Computed values

When rutile SnO2 [P42/mnm] (+2% uniaxial strain along [100]) is calculated with mBJ, the CBM effective mass is 0.29 m₀. Experiment gives unstrained SnO2 (P42/mnm) an electron mass of 0.3 m_e (density-of-states).

We ran PBE on ZrSi5N8 [I-4] (remark: doubtful) and found that its CBM effective mass is 0.44 m₀.

When PtGeO2 [P4mm] is calculated with r2SCAN (remark: doubtful), the CBM effective mass is 0.42 m₀.

We ran LDA on paraelectric SbSI and found that its CBM effective mass is 0.29 m₀.

We ran PBEsol on Sr2AlTaO6 (strontium aluminum tantalum oxide) [P4/mmm] ((110) biaxial strain, ε = +0.75%) (remark: doubtful) and found that its CBM effective mass is 0.40 m₀.

We ran PBE+D3(BJ) on In4Se3S [P-6m2] and found that its CBM effective mass is 0.09 m₀.

We ran revPBE on cubic perovskite SrTiO3 (at a pressure of 2 GPa) and found that its CBM effective mass is 0.60 m₀. When SrTiO3 (Pm-3m) is measured, the electron mass is 1.5 mₑ (a cyclotron mass, at a low temperature, by quantum oscillations, on electron-doped single crystals).

We ran r2SCAN on InGa2B3N6 [P3m1] and found that its CBM effective mass is 0.51 m₀.